Simulation summary

Q: What does LDA give for ordered Sn0.25Si0.75 [P-6m2]?
A: The density of states within about 0.2 eV of the Fermi level is 0.116 states/eV per atom.

Q: What does r²SCAN give for M-type LuTaO4 [C2/c] (-1.5% uniaxial strain along [001])?
A: The volume is 11.8 Å³/atom.
As measured, unstrained LuTaO4 (P2/c) has a volume of 11.92 Å³/atom (diffraction).